Formula; Symmetry; System; experiment; Theory; Remark; Result
In2MgN4Ti; P-6m2; -; -; PBEsol; -; computed energy gap 0.44 eV
6H-silicon carbide; -; initial space group P63mc, form 2; formation enthalpy = -65.2 kJ/mol (6H, 298 K); r2SCAN; doubtful: it includes the strain energy of another functional's geometry; enthalpy of formation -0.35 eV atom⁻¹
NbS2Se2W; -; 2D form, strained -0.8% along both in-plane axes; -; GFN1-xTB (tight binding); -; computed energy gap 0.00 eV
Ca2IP; R-3m; [11-20] axis strained uniaxially by +2.4%; -; PBE; -; computed lowest direct band-gap energy E_dir 1.923 eV
m-B3Ni4; -; -1% equibiaxial strain in (001); unstrained B3Ni4 (C2/c): volume = 8.52 Å³/atom (diffraction); LDA; -; volume per atom 8.0 Å³ per atom
Hg2STe; P4/mmm; -; -; PBE; -; volume per atom 25.6 Å³ per atom
Ga3AlP4; P3m1; +2% uniaxial strain along [0001], other dimensions held; -; WC; -; electron band mass 0.28 m0
cubic silver oxide; -; [110] axis strained uniaxially by +0.8%; -; PET-OMat-S (machine-learned potential); -; "strain energy Es -0.273 meV/atom; stress along the uniaxial loading direction (positive for tension) -0.208 GPa"